With r2SCAN, we obtain for PtPd$_{6}$Cu (space group Fm-3m, cubic) a lattice constant a of 7.768 Å. Calculations on Mn substituting for Ru in TiRu4Al3 (space group I4/mmm) (1 in 16) with r2SCAN yield a lattice constant a of 4.262 Å, a unit-cell edge length c of 12.00 Å, a mean distance between the dopant and its 14 nearest neighbours of 2.810 Å and a relative change in volume per atom of 0.478 %. Calculations on Ga$_{\mathrm{Bi}}$ in bismuth oxyselenide (space group I4/mmm, tetragonal) (x_Ga = 10%) with HSE06 yield a lattice constant a of 3.864 Å, a unit-cell edge length c of 12.30 Å, a mean distance between the dopant and its 4 nearest neighbours of 1.891 Å and a relative change in volume per atom of -0.126 %. With PBEsol, we obtain for Bi$_{\mathrm{Se}}$ (3-fold site) in a sheet of SbSe$_{2}$ (substitution level 1/48) a lattice constant a of 4.031 Å, a lattice constant b of 15.36 Å, a vertical height h between the lowest and highest atoms of 3.781 Å, a mean distance between the dopant and its 3 nearest neighbours of 3.021 Å and a relative change in area per atom of 0.099 %. With r2SCAN+D3(BJ), we obtain for Se$_{\mathrm{Te}}$ (6-fold site) in Te$_{4}$O$_{9}$ (space group R-3, rhombohedral) (substitution level 1/8) a lattice constant a of 9.231 Å, a unit-cell edge length c of 14.36 Å, a mean distance between the dopant and its 6 nearest neighbours of 1.814 Å and a relative change in volume per atom of -2.663 %. With r2SCAN, we obtain for Co substituting for Ir (site 2 of 3) in WIr2Rh (space group Amm2) (1 in 16) a lattice constant a of 4.371 Å, a lattice constant b of 5.474 Å, a unit-cell edge length c of 9.492 Å, a mean distance between the dopant and its 12 nearest neighbours of 2.692 Å and a relative change in volume per atom of -0.780 %. With r2SCAN, we obtain for Te$_{\mathrm{P}}$ (4-fold site) in LaRh$_{2}$P$_{2}$ (space group Fmmm, orthorhombic) (substitution level 1/12) a lattice constant a of 5.992 Å, a lattice constant b of 5.993 Å, a unit-cell edge length c of 19.42 Å, a mean distance between the dopant and its 4 nearest neighbours of 2.514 Å and a relative change in volume per atom of 2.589 %. Calculations on HfIrAl$_{2}$ (space group Cmcm, orthorhombic) with r2SCAN yield a lattice constant a of 4.128 Å, a lattice constant b of 9.598 Å, a unit-cell edge length c of 6.770 Å, a density ρ of 10.52 g/cm³, an average nearest-neighbour interatomic distance of 2.556 Å and a minimum interatomic distance of 2.499 Å. With r2SCAN, we obtain for O$_{\mathrm{N}}$ (3-fold site) in KH$_{8}$N$_{3}$ (space group C222$_{1}$, orthorhombic) (substitution level 1/18) a lattice constant a of 7.024 Å, a lattice constant b of 10.11 Å, a unit-cell edge length c of 6.611 Å, a mean distance between the dopant and its 3 nearest neighbours of 1.389 Å and a relative change in volume per atom of 5.649 %. Calculations on H$_{\mathrm{O}}$ (site 4 of 8) in silica (space group C2/m, monoclinic) (substitution level 1/24) with HSE06 yield a lattice constant a of 10.40 Å, a lattice constant b of 15.33 Å, a unit-cell edge length c of 8.874 Å, a mean distance between the dopant and its 2 nearest neighbours of 1.747 Å and a relative change in volume per atom of 0.383 %. With PBEsol, we obtain for Cr$_{3}$Pd (space group Pm-3n, cubic) a lattice constant a of 4.597 Å, a density ρ of 8.968 g/cm³, an average nearest-neighbour interatomic distance of 2.367 Å and a mean nearest-neighbour (NN) distance of chromium for a coordination number of 14 of 2.671 Å. Calculations on Y$_{3}$Sc$_{2}$InN$_{6}$ (space group Cmmm, orthorhombic) with HSE06 yield a lattice constant a of 4.735 Å, a lattice constant b of 14.24 Å, a unit-cell edge length c of 4.707 Å, a density ρ of 5.812 g/cm³, an average nearest-neighbour interatomic distance of 2.312 Å and a minimum interatomic distance of 2.227 Å. With r2SCAN, we obtain for Sn$_{\mathrm{Ga}}$ (11-fold site) in YZnGa$_{5}$ (space group P4/mmm, tetragonal) (substitution level 1/20) a lattice constant a of 4.430 Å, a unit-cell edge length c of 6.855 Å, a mean distance between the dopant and its 11 nearest neighbours of 3.051 Å and a relative change in volume per atom of 1.901 %. Calculations on Ni$_{3}$Sb (space group Pm-3m, cubic) with r2SCAN yield a lattice constant a of 3.693 Å, a density ρ of 9.823 g/cm³, an average nearest-neighbour interatomic distance of 2.611 Å and a minimum interatomic distance of 2.611 Å. With r2SCAN, we obtain for Ag2Cu4Al (space group R3m) a lattice constant a of 2.738 Å, a unit-cell edge length c of 44.67 Å, a density ρ of 8.536 g/cm³, an average nearest-neighbour interatomic distance of 2.579 Å and a minimum interatomic distance of 2.498 Å. With r2SCAN, we obtain for Hg$_{\mathrm{Cd}}$ in AgCd$_{2}$GaS$_{4}$ (space group I-42m, tetragonal) (substitution level 1/8) a lattice constant a of 5.830 Å, a unit-cell edge length c of 11.05 Å, a mean distance between the dopant and its 4 nearest neighbours of 2.562 Å and a relative change in volume per atom of 0.152 %. Calculations on lithium yttrium tungstate (space group P2/c, monoclinic) with r2SCAN yield a lattice constant a of 4.973 Å, a lattice constant b of 5.888 Å and a unit-cell edge length c of 10.89 Å. Measurements on LiYW2O8 (P2/c) find a = 5.004 Å (single crystal, 300 K, single-crystal X-ray diffraction, on the paper's own axes). With r2SCAN, we obtain for Cl$_{\mathrm{F}}$ (site 1 of 2) in a sheet of PdTaF$_{6}$ (substitution level 1/24) a lattice constant a of 5.296 Å, a lattice constant b of 5.705 Å, a vertical height h between the lowest and highest atoms of 3.658 Å, a mean shortest interatomic distance from the doping site of 2.344 Å and a relative change in area per atom of 3.195 %. Calculations on In$_{\mathrm{Tl}}$ in KTlSe$_{2}$ (space group I4/mcm, tetragonal) (substitution level 1/8) with r2SCAN yield a lattice constant a of 8.142 Å, a unit-cell edge length c of 7.114 Å, a mean distance between the dopant and its 4 nearest neighbours of 2.627 Å and a relative change in volume per atom of -0.308 %. Calculations on La$_{2}$Mn$_{2}$CGe$_{2}$ (space group C2/m, monoclinic) with r2SCAN yield a lattice constant a of 11.23 Å, a lattice constant b of 4.104 Å and a unit-cell edge length c of 7.297 Å. Calculations on Pb$_{\mathrm{Hf}}$ in HfZr$_{3}$N$_{4}$ (space group P-6m2, hexagonal) (substitution level 1/4) with r2SCAN yield a lattice constant a of 3.205 Å, a unit-cell edge length c of 11.03 Å, a mean distance between the dopant and its 6 nearest neighbours of 2.480 Å and a relative change in volume per atom of 2.697 %. Calculations on Hg$_{3}$Zn$_{5}$SSe$_{7}$ (space group Pm, monoclinic) with r2SCAN yield a lattice constant a of 8.249 Å, a lattice constant b of 4.101 Å and a unit-cell edge length c of 12.36 Å. Calculations on W$_{\mathrm{Sb}}$ (site 2 of 2) in GST124 (space group R3m, rhombohedral) (substitution level 1/8) with r2SCAN+rVV10 yield a lattice constant a of 4.205 Å, a unit-cell edge length c of 42.63 Å, a mean distance between the dopant and its 6 nearest neighbours of 2.816 Å and a relative change in volume per atom of -1.374 %. With PBEsol, we obtain for Ni$_{\mathrm{Si}}$ (site 4 of 6) in Ru$_{5}$Co$_{3}$Ge$_{2}$Si$_{6}$ (space group P4mm, tetragonal) (x_Ni = 16.7%) a lattice constant a of 2.904 Å, a unit-cell edge length c of 22.61 Å, a mean distance between the dopant and its 14 nearest neighbours of 2.648 Å and a relative change in volume per atom of -0.569 %.